| formula | space group | case | functional | calculated band gap E_g [eV] | experimental value |
|---|---|---|---|---|---|
| Ge2 Sb1 Sc1 Te2 | P4mm, No. 99 | - | RPBE | 0.00 | - |
| Cd3 Se5 Zn2 | R3m, No. 160 | +1% biaxial strain parallel to (11-20) | WC | 0.53 | Cd0.6Zn0.4Se (alloy, hexagonal wurtzite, P63mc): band gap = 2.2 eV (film, 300 K, optical transmission) |
| In1 Na1 O1 | P4/mmm, No. 123 | +2.4% biaxial strain parallel to (001) | DFT-LDA | 0.00 | - |
| Co1 Cu1 Pd1 | P-3m1, No. 164 | +1.5% biaxial strain parallel to (0001) | LAK | 0.00 | - |